crystal & symmetry & method & mean atomic volume [Å³/atom] & measured \\
\hline
Ti₂CAs & P6₃/mmc & r2SCAN meta-GGA & 13.3 & - \\
In₈BiP₇ & F4̄3m & r2SCAN+rVV10 & 26.8 & - \\
Ni₂GaO₄ & Imma & HSE06 hybrid DFT & 9.8 & - \\
HfTi3 & P63/mmc & r2SCAN meta-GGA & 18.6 & - \\
TbIrGe & Pnma & r2SCAN meta-GGA & 18.7 & - \\
K₂Al₂Sb₂O₇ & P3̄m1 & r2SCAN meta-GGA & 17.1 & volume 17.00 Å³/atom (293 K, diffraction) \\
GaTeCl & Pnnm & optB86b-vdW & 28.8 & volume 28.80 Å³/atom (diffraction) \\
NaBa2Al2H11 & I4/mmm & r2SCAN meta-GGA & 13.9 & - \\